[HSE06 hybrid DFT] Fr2Ga2P2O (space group C2/m), on the lattice of Fr2Ga2As2O: calculated smallest direct gap = 1.608 eV
[rMS-RPBEl] wurtzite ZnSe (space group P6_3mc), +1% axial strain in the [11-20] direction: calculated smallest direct gap = 1.549 eV; vs measured: unstrained ZnSe (wurtzite, P63mc): band gap = 2.8 eV (0 K, direct)
[r2SCAN meta-GGA] cubic YAlF6 (space group Fm-3m), +3% (001) biaxial strain: calculated smallest direct gap = 7.862 eV
[HSE06 hybrid DFT] PbPo (space group F-43m): calculated smallest direct gap = 1.268 eV, hole mass (harmonic mean over directions) = 0.335 m_e
[DFT (PBEsol)] trigonal MgHg2Zn3Se6 (space group P3m1): calculated smallest direct gap = 0.174 eV
[HSE06 hybrid DFT] InAl3N3As (space group Pm), at 16 GPa (remark: doubtful): calculated smallest direct gap = 0.272 eV
[DD-RSH-CAM] rhombohedral Cd3Zn4S6Se (space group R3m): calculated smallest direct gap = 2.774 eV
[HSE06 hybrid DFT] orthorhombic In4GaAsP4 (space group Imm2): calculated smallest direct gap = 1.214 eV, hole mass (harmonic mean over directions) = 0.172 m_e
[r2SCAN meta-GGA] Ag2Ga2SeSTe2 (space group P1): calculated smallest direct gap = 0.916 eV
[HSE06 hybrid DFT] LiAgAl2S4 (space group I-4): calculated smallest direct gap = 4.152 eV
[rSCAN] Al2GeSe (space group I-42d): calculated smallest direct gap = 1.706 eV
[N12-SX] α-quartz SiO2: calculated smallest direct gap = 8.383 eV; vs measured: SiO2 (P42/mnm): optical gap = 8.75 eV (single crystal, 290 K, optical absorption threshold)
[MVS] Cd3Mg2S5 (space group R3m): calculated smallest direct gap = 2.594 eV
[HSE06 hybrid DFT] rhombohedral Al7PAs4Sb2 (space group R3m): calculated smallest direct gap = 1.500 eV
[vdW-DF-cx] trigonal Ba3Zr2PbO9 (space group P-3m1), -0.75% (0001) biaxial strain: calculated smallest direct gap = 3.239 eV
[mTASK] cubic Sc3InN4 (space group Pm-3m), -2% axial strain in the [111] direction: calculated smallest direct gap = 1.601 eV
[HSE06 hybrid DFT] cubic NbCoSi (space group F-43m), +3% axial strain in the [111] direction: calculated smallest direct gap = 1.751 eV
[TASK] cubic Rb2BiIO6 (space group Fm-3m): calculated smallest direct gap = 2.501 eV
[HSE06 hybrid DFT] trigonal La3YS6 (space group P3m1), -0.5% (11-20) biaxial strain: calculated smallest direct gap = 3.083 eV
[DFT-LDA] YInGe2O7 (space group C2), -2% biaxial strain in the (001) plane: calculated smallest direct gap = 3.031 eV
[HSE06 hybrid DFT] rhombohedral Cd7S2Se3Te2 (space group R3m): calculated smallest direct gap = 0.786 eV
[GW (G0W0@HSE06)] Al7N3Sb4 (space group R3): calculated smallest direct gap = 1.646 eV
[rev-vdW-DF2] trigonal SbSeBr (space group P3m1), cell parameters taken from SbSeCl: calculated smallest direct gap = 0.710 eV
[HSE06 hybrid DFT] monoclinic SnHgS2 (space group C2): calculated smallest direct gap = 1.226 eV, hole mass (harmonic mean over directions) = 0.383 m_e
[CAM-B3LYP] anti-ReO3 Cu3N, +3% axial strain in the [111] direction: calculated smallest direct gap = 4.200 eV, energy relative to the unstrained cell = 2.516 meV/atom, uniaxial stress, positive in tension = 1.953 GPa; vs measured: Cu3N (Pm-3m): smallest direct gap = 2.15 eV (film, direct, activated reactive evaporation)
[HSE06 hybrid DFT] monoclinic AuPO4 (space group C2/c): calculated smallest direct gap = 3.525 eV
[HSE06 hybrid DFT] cubic NaSrHgBi (space group F-43m): calculated smallest direct gap = 0.597 eV
[GW (G0W0@r2SCAN)] Au3TaS4 (space group P-43m): calculated smallest direct gap = 1.826 eV
[sX-LDA] In4Ga3AlAs8 (space group P-4m2): calculated smallest direct gap = 0.532 eV
[DFT (PBEsol)] SnPbAuCl7 (space group P1): calculated smallest direct gap = 1.275 eV
[r2SCANh] trigonal SiSn (space group P3m1): calculated smallest direct gap = 1.084 eV
[r2SCANh] monoclinic Cs2NaInI4 (space group P2/m): calculated smallest direct gap = 3.708 eV